First-principles data

At the DFT-PBEsol level, Pd4Au (Immm) shows a volume per atom of 15.0 Å³ per atom.
At the DFT (r2SCAN) level, the (010) surface of Cu2 Si1 Te3 (Fdd2, no. 43) (12.5 Å thick) (remark: doubtful: the gap is so narrow that the bands may be crossed or inverted) shows a calculated band gap of 0.10 eV.
At the DFT-PBEsol level, the (100) surface of Cr2 Gd1 Si2 (I4/mmm, no. 139) (5.7 Å thick) (remark: doubtful) shows a net magnetic moment μ of 1.90 μB/atom.
At the r2SCAN+D3(BJ)-ATM level, the (100) surface of Ga3 N1 P1 Sb1 (Imm2, no. 44) (5.5 Å thick) shows a density of states within about 0.2 eV of the Fermi energy of 0.158 states/eV per atom.
According to N12, the (001) surface of Hf5 Ru6 Sn1 (Immm, no. 71) (13.6 Å thick) (remark: doubtful: it includes the strain energy of another functional's geometry) has a surface formation energy of 2.75 J/m2.
According to HISS, a sheet of CrTe2I (C2/m) (1 layer) has a calculated band gap of 1.56 eV.
According to DFT-PBEsol, a neutral La interstitial in La2Se3 (P21/m) (30-atom cell) has a calculated maximum gap around the Fermi energy of 0.448 eV and a calculated HOMO-LUMO gap of 0.000 eV. Experiment gives undoped La2Se3 (I-43d) a band gap of 2.3 eV.
According to DFT (r2SCAN), a thin film exposing the (110) face of Au1 Cu1 In1 Y1 (around 10 angstroms thick, outermost gold swapped out for silver) has a calculated band gap of 0.00 eV.
According to DFT-PBEsol, the (010) surface of O2 Sc1 (C2/m, no. 12) (8.4 Å thick) has an ionization energy of 4.56 eV.
At the r2SCAN-L level, Li at the Cd position in stannite Cu2CdGeSe4 (1-in-4 replacement) shows a calculated maximum gap around the Fermi energy of 0.274 eV and a calculated HOMO-LUMO gap of 0.000 eV. As measured, undoped Cu2CdGeSe4 (α, stannite type, I-42m) has a band gap of 1.2 eV.
At the vdW-DF-C09 level, Ag4 Cd6 Sr1 (P-6m2, no. 187) shows a density of states within about 0.4 eV of the Fermi energy of 0.395 states/eV per atom.
At the PET-OMat-S (machine-learned potential) level, a neutral interstitial Ar atom in Ba5 S6 Sn1 (C2/m, no. 12) (vs. pure elements, 36 atoms/cell) shows a formation energy of 2.21 eV.
At the hybrid DFT (HSE06) level, Rh at the Lu position in Lu2 O7 Si2 (C2/m, no. 12) (1-in-6 replacement) shows a calculated maximum gap around the Fermi energy of 4.157 eV and a calculated HOMO-LUMO gap of 4.157 eV. As measured, undoped Lu2 O7 Si2 (C2/m) has an optical gap of 7.15 eV (10 K, exciton peak in synchrotron VUV luminescence excitation).
At the DFT (r2SCAN) level, Al1 Nb1 Ti1 W1 (F-43m, no. 216) shows a density of states within about 0.4 eV of the Fermi energy of 0.535 states/eV per atom.
According to DFT (LDA), YZrSe3 (P21/m) has a density of states within about 0.2 eV of the Fermi energy of 0.588 states/eV per atom.
At the DFT (r2SCAN) level, the (010) surface of ScTi2N3 (Immm) (8.6 Å film) shows a density of states within about 0.2 eV of the Fermi energy of 0.333 states/eV per atom.